1. KTiPBr2 (space group No. 187): SevenNet-l3i5 (machine-learned potential) mean atomic volume 29.3 Å³/atom
2. MgCd2Se2S (space group P21): MACE-MPA-0 (machine-learned potential) mean atomic volume 27.8 Å³/atom
3. LaH2F (space group No. 191): AM05 mean atomic volume 17.3 Å³/atom
4. galena (PbS) (space group Fm-3m): PBEsol mean atomic volume 25.7 Å³/atom; vs measured: volume 25.86 Å³/atom (120 K, diffraction)
5. ZnCdIn4S8 (space group No. 216): PBEsol mean atomic volume 22.0 Å³/atom
6. InGaN2 (space group No. 156): PBEsol mean atomic volume 13.4 Å³/atom
7. Ta3NbP4 (space group C2): PBE mean atomic volume 15.9 Å³/atom
8. Ni3Fe (space group No. 139): PET-OMat-S (machine-learned potential) mean atomic volume 11.0 Å³/atom; vs measured: Ni3Fe (Pm-3m): volume 11.14 Å³/atom (diffraction)